{"formula": "ScGa2AlO6", "sg": "No. 8", "xc": "DFT (LDA)", "shortest Al nearest-neighbour distance [Å]": 1.875, "distance from aluminum to the furthest atom in its first coordination sphere [Å]": 2.021}
{"formula": "sodium bismuth disulfide", "sg": "No. 166", "case": "biaxially strained by -1% in the (0001) plane", "xc": "PBE+D3(BJ)", "E(ε) − E(0) [meV/atom]": 1.506, "avg. in-plane stress (+ = tension) [GPa]": -0.998}
{"formula": "Rb2SeCl3I3", "sg": "R3m", "case": "at 2 GPa", "xc": "DFT (LDA)", "theoretical E_g [eV]": 0.8}
{"formula": "MnCoPd3Ni3", "sg": "No. 115", "xc": "SCAN", "electronic density of states near the Fermi level (within about 0.2 eV) [states/eV per atom]": 0.829, "spin polarization near E_F [%]": -68.08, "maximum local spin moment [Bohr magnetons]": 4.071}
{"formula": "Ga2AlAsSb2", "sg": "No. 119", "xc": "RPBE", "mean atomic volume [A^3/atom]": 23}
{"formula": "ordered Mg0.75Cd0.25S", "sg": "No. 215", "xc": "GW (G0W0@PBEsol)", "theoretical E_g [eV]": 4.1}
{"formula": "RhCuAl4", "sg": "No. 65", "case": "at a pressure of 5 GPa", "xc": "DFT-PBE", "electronic density of states near the Fermi level (within about 0.2 eV) [states/eV per atom]": 0.399}
{"formula": "VSnS3Se", "sg": "No. 11", "xc": "PBE+D3(BJ)", "unit-cell edge length a [Å]": 6.374, "b-axis length [Å]": 3.472, "c-axis lattice parameter [Å]": 11.06, "ρ [g cm⁻³]": 4.679, "average nearest-neighbor distance [Å]": 2.435, "interaxial angle β in the conventional cell [°]": 91.67}
{"formula": "GeTi2O6", "sg": "No. 21", "xc": "DFT-PBE", "ΔE_f [eV per atom]": -2.5}
{"formula": "La2ScAlO6", "sg": "No. 12", "case": "biaxially strained by -1.5% in the (100) plane", "xc": "DFT-r2SCAN", "theoretical E_g [eV]": 4.7}
{"formula": "cadmium thiochromite thiospinel", "xc": "DFT-PBEsol", "theoretical E_g [eV]": 0.4, "experiment": "optical gap 1.6 eV (spinel, 298 K)"}
{"formula": "ordered Cd0.75Zn0.25Se0.5Te0.5", "sg": "No. 156", "xc": "Stillinger-Weber (force field)", "Hill shear modulus [GPa]": 24.24, "Hill-averaged Young's modulus [GPa]": 62.50, "second-order elastic constant C11 [GPa]": 83.51, "second-order elastic constant C12 [GPa]": 33.83, "second-order elastic constant C13 [GPa]": 30.85, "second-order elastic constant C33 [GPa]": 87.22}
{"formula": "ScLuGa2O6", "sg": "P-3m1", "xc": "WC", "remark": "doubtful: it includes the strain energy of another functional's geometry", "ΔE_f [eV per atom]": -2.8}
{"formula": "FeCoPdNi", "sg": "No. 47", "xc": "SevenNet-0 (machine-learned potential)", "Hill shear modulus [GPa]": 48.91, "Hill-averaged Young's modulus [GPa]": 131.4, "polycrystalline Poisson's ratio ν (Hill average)": 0.343, "polycrystalline longitudinal elastic wave velocity v_l [km/s]": 4.652, "transverse wave speed c_T in a polycrystalline solid [km/s]": 2.273, "Debye temperature from elastic constants [K]": 329.6}
{"formula": "bromellite (beryllium monoxide)", "case": "biaxially strained by -0.5% in the (0001) plane", "xc": "DFT-PBEsol", "E(ε) − E(0) [meV/atom]": 0.657, "avg. in-plane stress (+ = tension) [GPa]": -2.679}
{"formula": "Sr2GaSbO6", "sg": "No. 124", "xc": "DFT-PBEsol", "CBM effective mass [m₀]": 0.30}
{"formula": "ZrVN2", "sg": "No. 166", "case": "at a pressure of 4 GPa", "xc": "DFT-r2SCAN", "electronic density of states near the Fermi level (within about 0.2 eV) [states/eV per atom]": 0.477, "mean magnitude of the group velocity on the Fermi surface [10⁵ m/s]": 4.361}
{"formula": "NbTaCSi", "sg": "No. 160", "xc": "SevenNet-l3i5 (machine-learned potential)", "remark": "without LO-TO splitting", "highest optical phonon frequency at Γ [cm^-1]": 549}
{"formula": "Pb3ZrTi2O9", "sg": "P4/mmm", "xc": "DFT-r2SCAN", "ΔE_f [eV per atom]": -2.6}
{"formula": "ordered LiTa0.5Nb0.5O3", "sg": "No. 83", "case": "at a pressure of 5 GPa", "xc": "DFT-PBEsol", "reciprocal of the direction-averaged inverse hole effective mass [m₀]": 1.762}
{"formula": "Li2PbPAs", "sg": "No. 99", "xc": "DFT-PBEsol", "ΔE_f [eV per atom]": -0.1}
{"formula": "ZnTa2O6", "sg": "P42/mnm", "case": "-0.8% uniaxial strain along [110]", "xc": "PET-OMat-S (machine-learned potential)", "E(ε) − E(0) [meV/atom]": 0.707, "uniaxial normal stress (compression negative) [GPa]": -2.411}
{"formula": "TiV2NbO8", "sg": "No. 65", "xc": "DFT-r2SCAN", "ΔE_f [eV per atom]": -2.9}
{"formula": "ordered Hf0.25Ti0.75O2", "sg": "No. 10", "case": "biaxially strained by -2.4% in the (001) plane", "xc": "DFT-PBE", "theoretical E_g (direct) [eV]": 2.146}
{"formula": "CuGaO2", "sg": "P3m1", "xc": "DFT (LDA)", "wavenumber of the lowest-lying optical phonon at the Brillouin zone centre (negative if imaginary) [cm^-1]": 43.86}
{"formula": "MgMnSeTe", "sg": "No. 6", "case": "uniaxial strain ε = +1% along [001]", "xc": "DFT-PBEsol", "theoretical E_g [eV]": 0.0}
{"formula": "TlMnO3", "sg": "P63cm", "xc": "PBE+U", "ΔE_f [eV per atom]": -1.5}
{"formula": "Ga3AlN4", "sg": "Pm", "case": "-2.25% biaxial strain in the (001) plane, other dimensions held", "xc": "GFN1-xTB (tight binding)", "E(ε) − E(0) [meV/atom]": 10.12, "avg. in-plane stress (+ = tension) [GPa]": -5.925}
{"formula": "CsBe2BO3F2", "sg": "No. 155", "xc": "revPBE+D3(BJ)", "theoretical E_g [eV]": 6.3, "experiment": "optical gap 8.23 eV (UV absorption edge)"}
{"formula": "ScSnGeSbSe5", "sg": "No. 156", "case": "biaxially strained by -1% in the (0001) plane", "xc": "optB88-vdW", "remark": "doubtful: it includes the strain energy of another functional's geometry", "E(ε) − E(0) [meV/atom]": 1.360}
{"formula": "KCo2Se2", "sg": "No. 139", "xc": "DFT-PBEsol", "(ρλ)_avg over directions [10⁻¹⁶ Ω m²]": 16.29, "resistivity–mean free path product in the basal plane [10⁻¹⁶ Ω m²]": 12.51, "ρλ along the c-axis [10⁻¹⁶ Ω m²]": 41.20}
{"formula": "DyFe3Zn2", "sg": "No. 191", "xc": "DFT-PBE", "unit-cell edge length a [Å]": 8.747, "c-axis lattice parameter [Å]": 4.175}